4H-SiC [P6_3mc, no. 186]; PBEsol+D3; atomic volume 10 Å³ per atom; vs experiment: SiC (R3m): volume = 10.33 Å³/atom (diffraction)
ZnTe (zinc telluride) [P6_3mc, no. 186]; GGA-PBE; atomic volume 29 Å³ per atom; vs experiment: ZnTe (F-43m): volume = 28.22 Å³/atom (diffraction)
Ta-Co compound TaCo [Pm-3m, no. 221]; WC; atomic volume 14 Å³ per atom
Pt-Cd-Ga compound Pt3Cd3Ga2 [Pmm2, no. 25]; GGA-PBEsol; atomic volume 17 Å³ per atom
PbSnCdSe3 (lead tin cadmium selenide) [I4mm, no. 107], 2 GPa; GGA-PBEsol; atomic volume 25 Å³ per atom
orthorhombic Ag2SO4 [Fddd], -3% biaxial strain in the (100) plane; r²SCAN; atomic volume 14 Å³ per atom; vs experiment: unstrained Ag2SO4 (Fddd): volume = 13.40 Å³/atom (diffraction)
GeSc2SeTe3 [Imm2], -2.25% biaxial strain in the (100) plane; GGA-PBEsol; atomic volume 26 Å³ per atom
CuNi4FeS8 (copper nickel iron sulfide) [F-43m, no. 216], ε_[111] = -1%, uniaxial; GGA-PBEsol; atomic volume 14 Å³ per atom
MnP-type SnPd; RPBE; atomic volume 21 Å³ per atom; vs experiment: volume = 18.74 Å³/atom (diffraction)
Pd3PtSiGe3 [Pm, no. 6], biaxial ε_∥ = -1%, (001) plane; GGA-PBE; atomic volume 16 Å³ per atom
beta-CuSe, ε_[001] = +1.5%, uniaxial; GGA-PBE; atomic volume 21 Å³ per atom; vs experiment: unstrained CuSe (P63/mmc): volume = 19.31 Å³/atom (diffraction)
NbRuSi (niobium ruthenium silicide) [F-43m, no. 216]; MACE-MPA-0 (machine-learned potential); atomic volume 18 Å³ per atom
δ-ZrH2; MACE-MPA-0 (machine-learned potential); atomic volume 9 Å³ per atom; vs experiment: ZrH2 (I4/mmm): volume = 9.09 Å³/atom (diffraction)
TiIr3O8 (titanium iridium oxide) [P2/m, no. 10], ε_[001] = +2%, uniaxial; vdW-DF2; atomic volume 12 Å³ per atom
Tl3CeF6 (thallium cerium fluoride) [Fm-3m, no. 225], 1.5 GPa; GGA-PBEsol; atomic volume 22 Å³ per atom
Ta-W-Mo compound TaW2Mo [P2/m, no. 10]; GGA-PBEsol; atomic volume 16 Å³ per atom
ordered Mg0.5Zn0.5O [P3m1, no. 156], 5 GPa; rigid-ion Morse (force field); atomic volume 11 Å³ per atom
Heusler SnNi2Li, biaxial ε_∥ = -2%, (110) plane; r²SCAN; atomic volume 13 Å³ per atom; vs experiment: unstrained SnNi2Li (Fm-3m): volume = 13.25 Å³/atom (diffraction)
BiSb (bismuth antimonide) [R3m, no. 160], ε_[0001] = +4.5%, uniaxial; MACE-MPA-0 (machine-learned potential) (remark: doubtful: it relaxed to a cell whose proportions differ from the given one's by over 8%); atomic volume 35 Å³ per atom
NaCr4F13 [I-4]; PBE+U; atomic volume 12 Å³ per atom
Y2ScNbO7 (yttrium scandium niobium oxide) [Cm, no. 8], biaxial ε_∥ = -1.2%, (010) plane; PET-OMAD-S (machine-learned potential); atomic volume 15 Å³ per atom
Mo2Ni3Sn [P63/mmc]; GGA-PBE; atomic volume 14 Å³ per atom
Hg6S2Se3Te [P3m1]; DFT-LDA; atomic volume 28 Å³ per atom
MgCo6P4 (magnesium cobalt phosphide) [P-6m2, no. 187], ε_[0001] = +2%, uniaxial; GGA-PBEsol; atomic volume 11 Å³ per atom; vs experiment: unstrained MgCo6P4 (P-6m2): volume = 11.62 Å³/atom (diffraction)
MgSiO3 [C2/m, no. 12]; rigid-ion Morse (force field); atomic volume 10 Å³ per atom; vs experiment: MgSiO3 (Pbca): volume = 10.41 Å³/atom (diffraction)
Pb2HfNbO6 (lead hafnium niobium oxide) [R3m, no. 160], 9 GPa; GGA-PBE; atomic volume 13 Å³ per atom
AlZrCN [P4/mmm], +0.75% biaxial strain in the (001) plane; GGA-PBEsol; atomic volume 11 Å³ per atom
PtPdCo2Si4 (platinum palladium cobalt silicide) [Pm, no. 6], ε_[010] = -3%, uniaxial; GGA-PBE; atomic volume 13 Å³ per atom
CuAu-I ordered In0.5Ga0.5As [P-4m2, no. 115]; GGA-PBEsol; atomic volume 25 Å³ per atom
AlIn2AsSb2 [P3m1, no. 156], 6 GPa; GGA-PBEsol; atomic volume 28 Å³ per atom
PtS2 [P-3m1], +0.8% biaxial strain in the (0001) plane; r2SCAN+D3(BJ)-ATM (remark: doubtful: it relaxed to a cell whose proportions differ from the given one's by over 8%); atomic volume 19 Å³ per atom; vs experiment: unstrained PtS2 (P-3m1): volume = 18.26 Å³/atom (diffraction)
TiRuO4 (titanium ruthenium oxide) [P-42_1m, no. 113], ε_[001] = +1%, uniaxial; SevenNet-0 (machine-learned potential); atomic volume 11 Å³ per atom